DFT results

According to PBE, Cu2O (Pn-3m) (+1.5% biaxial strain in the (001) plane) has a mean atomic volume of 14 Å³/atom. When unstrained Cu2O (Pn-3m) is measured, the volume is 12.96 Å³/atom (diffraction).
At the PBEsol level, orthorhombic CuInSn2O6 (Amm2) shows a calculated E_gap of 0.0 eV.
At the PBEsol level, cubic MnZn3 (Pm-3m) (remark: not the ground state) shows an elastic constant C12 of 76.94 GPa, an elastic constant C44 of 82.55 GPa, a largest atomic spin magnetic moment of 2.493 μ_B, a Poisson's ratio (Hill) of 0.252, a v_L (polycrystal) of 4.794 km/s and a transverse acoustic velocity v_T in polycrystalline form of 2.760 km/s. In experiments on MnZn3 (α), the ordered moment is 2.5 μB (for Mn, neutron diffraction).
At the AM05 level, rhombohedral TiMoCN (R3m) shows a DOS within ~0.2 eV of E_F of 0.382 states/eV per atom and a mean magnitude of the group velocity on the Fermi surface of 5.320 10⁵ m/s.
According to PBEsol, hexagonal Co6ZrSiGe5 (P-6m2) has a mean atomic volume of 13 Å³/atom.
At the EAM (force field) level, gamma′-TaCo3 ((111) biaxial strain, ε_∥ = +3%, ε_⊥ = 0) shows a strain energy of 34.21 meV atom⁻¹ and a mean in-plane stress σ_∥ (positive = tensile) of 13.87 GPa.
According to r2SCAN, PdSi (P213) has a bulk modulus B of 163 GPa.
According to vdW-DF-C09, tetragonal ZnO (P4_2/mnm) has a mean atomic volume of 12 Å³/atom. Experiment gives ZnO (P63mc) a volume of 11.90 Å³/atom (293 K, diffraction).
According to PET-OMat-S (machine-learned potential), monoclinic ordered CuInS1.5Se0.5 (C2) has a mean atomic volume of 23 Å³/atom.
At the PBE level, tetragonal YBiO4 (I4_1/amd) shows a bulk modulus B of 107 GPa.
According to PBEsol, monoclinic ordered Cd0.5Zn0.5Te (Cm) has a m_e* of 0.07 m0.
According to PBE, trigonal B2AsSb (P3m1) has a heat of formation of 0.2 eV/atom.